DFT results

When the (211) surface of Ca3GaN [Pm-3m] is calculated with DFT (r2SCAN), the surface energy is 0.8 J/m². We ran DFT (r2SCAN) on SrLaOs2Ir2Si4 [P4mm] and found that its volume is 18 Å³ per atom. When ErCoGe [P-62m] (j: 1.0, double counting: fixed, bands: r2scan, kelvin: 600) is calculated with r2SCAN+DMFT at 600 K with J = 1 eV and a fixed double counting, paramagnetic, with an assumed rate for phonons (remark: with mostly assumed scattering), the paramagnet's resistivity at 600 K by DMFT is 130 μΩ cm. Experiment gives As4S3 (Pnma) a volume of 26.28 Å³/atom (diffraction). When As4S3 [P2_1/m] is calculated with r2SCAN+rVV10, the volume is 27 Å³ per atom. When CaAs2O6 [P6_3/mcm] is calculated with DD-r2SCANH with spin-orbit coupling, the excess of the least direct gap over the band gap by DD-r2SCANH is 0.31 eV. We ran hybrid DFT (HSE06) on HfMo3O8 [P3m1] and found that its calculated band gap is 1.9 eV. When ScAlSe3 [R3m] (temperature: 300) is calculated with r2SCAN+rVV10, the lattice thermal conductivity along c at 300 K by the Boltzmann equation in r2SCAN is 2.38 W/(m K). When Cu3Ga3Al [P-3m1] is calculated with DFT (r2SCAN), the phonon-limited resistivity at 300 K along the best direction in r2SCAN is 7.92 μΩ cm, the ratio of the highest to the lowest resistivity by direction in r2SCAN is 1.69, the phonon-limited resistivity at 77 K by Ziman's formula in r2SCAN is 1.52 μΩ cm, the rise of the phonon-limited resistivity with temperature at 300 K in r2SCAN is 0.360 % per K, the Drude lifetime of the electrons at 300 K in r2SCAN is 11.3 fs and the plasma energy in r2SCAN is 6.88 eV. We ran DFT (r2SCAN) on a (10-10)-oriented surface of MgTa3N4 [P6_3/mmc] and found that its surface energy is 2.4 J/m². We ran DFT (r2SCAN) on a (010)-oriented surface of GdAuO3 [Pnma] and found that its surface energy is 0.7 J/m². When FeAlBP3O12 [P6_3] (temperature: 300) is calculated with Boltzmann equation in the hybrid HSE06, the mean width of the phonons, as a share of their frequency, at 300 K by the Boltzmann equation in HSE06 is 2.04 % and the share of the lattice thermal conductivity that is tunnelling between modes at 300 K by the Boltzmann equation in HSE06 is 11.51 %. We ran hybrid DFT (HSE06) on Cs2RbKHf2Mo2N8 [Pca21] and found that its net magnetic moment is 0.0 μB per atom. When a (011)-oriented surface of ZnN2O2F4 [Pmmn] is calculated with r2SCAN+rVV10, the surface energy is 0.3 J/m². We ran r2SCAN, harmonic on K3Pb5ThF17 [Pm] (element: F) and found that its lowest optical phonon at Γ (negative if imaginary) by r2SCAN is 24 cm⁻¹, its highest phonon at Γ without the LO shift by r2SCAN is 448 cm⁻¹, its lowest phonon among the waves that double the cell (negative if imaginary) by r2SCAN is 22 cm⁻¹, its most imaginary phonon (negative, or 0 if there is none) by r2SCAN is 0 cm⁻¹, its top of the phonon spectrum by r2SCAN is 453 cm⁻¹ and its mean phonon frequency by r2SCAN is 179 cm⁻¹. We ran DFT (r2SCAN) on IrSi2 [Fm-3m] and found that its shear modulus is 28.4 GPa and its Young's modulus is 81.5 GPa. When Hg2WO4 (phase not stated) is measured, the formation enthalpy is -958 kJ/mol (298 K). When Hg2WO4 [Pc] is calculated with hybrid DFT (HSE06), the formation energy is -1.3 eV per atom. When NaSr2MgRe2O9 [P4/mmm] is calculated with DFT (r2SCAN), the bulk modulus is 150 GPa. We ran a model fitted to full electron-phonon transport (PBEsol, on bands fitted to HSE06's) on KYTe2 [R-3m] (carriers: electrons) and found that its best power factor with electrons, as a mean over directions, by a model fitted to full matrix elements is 14 μW/(cm K²). We ran r2SCAN+rVV10 on In6Ga4Te25 [P4/m] and found that its net magnetic moment is 0.0 μB per atom. We ran DFT (r2SCAN) on Fe4AlSi3 [Im-3m] (spin-orbit: if heavy) and found that its phonon-limited resistivity at 300 K along the best direction in r2SCAN, with any correction for spin-orbit coupling is 4.14 μΩ cm, its ratio of the highest to the lowest resistivity by direction in r2SCAN, with any correction for spin-orbit coupling is 1.00, its phonon-limited resistivity at 77 K by Ziman's formula in r2SCAN, with any correction for spin-orbit coupling is 0.25 μΩ cm, its rise of the phonon-limited resistivity with temperature at 300 K in r2SCAN, with any correction for spin-orbit coupling is 0.442 % per K, its Drude lifetime of the electrons at 300 K in r2SCAN, with any correction for spin-orbit coupling is 53.3 fs and its plasma energy in r2SCAN, with any correction for spin-orbit coupling is 4.71 eV. We ran r2SCAN+rVV10 on Ge4Se3S [R3m] and found that its density is 5.18 g/cm³, its energy above competing phases is 68 meV/atom and its cohesive energy is 3.62 eV/atom. When TiAlB4 [P6/mmm] is calculated with DFT (r2SCAN), the net magnetic moment is 0.0 μB per atom. We ran AMSET (on r2SCAN's bands) on MgGa2SiAs4 [I-4] (wavelength: 670, thickness: 2500, diameter: 30, bias: 5, gap: HSE06, bands: semilocal) and found that its mobility of electrons in the photodiode is 1448.7 cm²/(V s) and its mobility of holes in the photodiode is 216.6 cm²/(V s). When TiSnF6 [Cc] is calculated with DD-r2SCANH with spin-orbit coupling, the calculated band gap is 6.1 eV. When Ca2Lu2TaN5 [C2] is calculated with DFT (r2SCAN), the net magnetic moment is 0.0 μB per atom. When Li3TaMo2Os2Ir4 [P-3m1] is calculated with r2SCAN+rVV10, the formation energy is -0.3 eV per atom. When BiTiTaO6 [Pna2_1] is calculated with HSEsol, the volume is 12 Å³ per atom. When LiBa2ReH6 [Fm-3m] is calculated with DFT (r2SCAN), the net magnetic moment is 0.0 μB per atom. We ran DFT-PBEsol on Li2BC [R3m] and found that its bulk modulus is 87 GPa. We ran r2SCAN+U on a (110)-oriented surface of CrTaO4 [P-42_1m] and found that its surface energy is 1.2 J/m². When Ti2CBr2 [P-3m1] (spin-orbit: if heavy) is calculated with DFT (r2SCAN), the phonon-limited resistivity at 300 K along the best direction in r2SCAN, with any correction for spin-orbit coupling is 28.31 μΩ cm, the ratio of the highest to the lowest resistivity by direction in r2SCAN, with any correction for spin-orbit coupling is 196.08, the phonon-limited resistivity at 77 K by Ziman's formula in r2SCAN, with any correction for spin-orbit coupling is 2.96 μΩ cm, the rise of the phonon-limited resistivity with temperature at 300 K in r2SCAN, with any correction for spin-orbit coupling is 0.448 % per K, the Drude lifetime of the electrons at 300 K in r2SCAN, with any correction for spin-orbit coupling is 26.0 fs and the plasma energy in r2SCAN, with any correction for spin-orbit coupling is 2.11 eV. When Zr6N7 [R-3] is calculated with DFT (r2SCAN), the ratio of the second-greatest to the greatest of the three principal plasma energies is 0.97, the share of sunlight that a flat surface absorbs is 50 %, the transmittance of daylight through a film 200 nm thick is 3 %, the plasmonic quality −ε1/ε2 at 555 nm is 0.00, the reflectance at 555 nm is 12 % and the contrast of the reflectance between polarisations at 555 nm is 6 points.